Calculated properties

[r2SCAN] NaAuTe in P63/mmc: E_form = -0.6 eV/atom
[r2SCAN] Al2 Ge1 Mn2 in No. 12: E_form = -0.1 eV/atom
[r2SCAN] Co1 La1 O3 in No. 62: E_form = -2.5 eV/atom; vs experiment: Co1 La1 O3 (R-3c): formation enthalpy = -1232 kJ/mol, or -2.554 eV/atom (powder, 298.15 K, acid solution calorimetry)
[r2SCAN+rVV10] N3 Sr2 V1 in No. 15: E_form = -1.4 eV/atom
[r2SCAN+rVV10] Ga1 Th2 in No. 140: E_form = -0.4 eV/atom
[r2SCAN+rVV10] Dy2 O2 S1 in No. 164: E_form = -3.6 eV/atom; vs experiment: formation enthalpy = -1762 kJ/mol (powder, average of compiled experimental values)
[r2SCAN] Sc8Pd2Pt in C2/m: E_form = -0.6 eV/atom
[r2SCAN] Fe5 Ti1 in No. 216: E_form = -0.1 eV/atom